Formula, Symmetry, Case, experiment, Functional, Calculated energy band gap [eV]
MoCu, #59, on the lattice of TaCu, -, LDA, 0.00
Mg₂Y, #227, -, -, HISS+SOC, 0.00
Cu₂BrI, #101, -, -, B1WC, 3.16
3C-carborundum, #216, +3% biaxial strain in the (111) plane, unstrained SiC (F-43m): band gap 2.3 eV, HISS, 2.58
BAl6P6As, R3m, -, -, TASK, 1.29
KLi₂SbS₄, #121, -, -, DD-PBE0, 3.96
lanthanum yttriate, #10, -, -, r²SCAN+D3(BJ), 4.18
LaCuOTe, P4/nmm, on the lattice of AcCuOTe, "unstrained LaCuOTe (P4/nmm): band gap 2.31 eV (298 K, bulk sample)", LDA+U, 1.36
SnZrSe₄, #82, -, -, HSE06, 1.71
Co4Ni, Immm, +1.2% biaxial strain in the (100) plane, -, HSE06, 0.00
La₃O₄Br, #123, -, -, rMS-RPBEl, 3.56
VMo₂CrO₆, #146, at 4 GPa, -, r²SCAN+rVV10, 0.00
CdTl2Cl2, I4/mmm, -, -, HSE06, 2.34
MgZn₇O₈, #156, -3% biaxial strain in the (0001) plane, -, HSE06, 2.79
Ca₄Bi₆O₁₃, #38, at 10 GPa, "Ca4Bi6O13 (Amm2) at ambient pressure: band gap 2.82 eV (powder, diffuse reflectance)", DD-r²SCANH, 3.39
TiHfZr₂, #123, -, -, HSE06, 0.00
Ba2Pt3, P-3m1, -, -, HSE06, 0.00
Hf₃BN₂, #71, -2.25% biaxial strain in the (001) plane, -, HSE03, 0.00
ZrSiO4, I-4m2, -, "ZrSiO4 (body-centred tetragonal, I41/amd): band gap 6.5 eV (approximate experimental value)", SCAN0, 5.95
TiZn2Si, P4/mmm, -1% biaxial strain in the (001) plane, -, HSE06, 0.00
LuAgSSe, R-3m, -1.5% biaxial strain in the (11-20) plane, -, rev-vdW-DF2, 1.33
CuAuZnGeSe4, I-4, -, -, HSE06, 0.71
CaFe₂I₆, #12, on the lattice of PbFe2I6, -, HSE06, 2.89
BeZn₂S₃, #44, at 6 GPa, -, HSE06, 4.01
Zn₂GaBiO₆, #146, -, -, PBEsol+U+SOC, 0.66
silicon monophosphide, #164, -, SiP (Cmc21): band gap 1.71 eV, HSE06+D3(BJ), 1.03
KAu₂PSe₄, #23, at 6 GPa, -, GW (G0W0 from r²SCAN), 0.73
HfGeS, #129, -, -, HSE06, 0.00
CsNaOsO₄, #82, -, -, HSE06, 2.56
SrCuGaN, #129, -, -, HISS+SOC, 0.00
Zr₂TiSn, #123, -, -, optB88-vdW, 0.00
AcZn2PN4, I-42m, +2.25% biaxial strain in the (100) plane, -, SCAN0, 3.46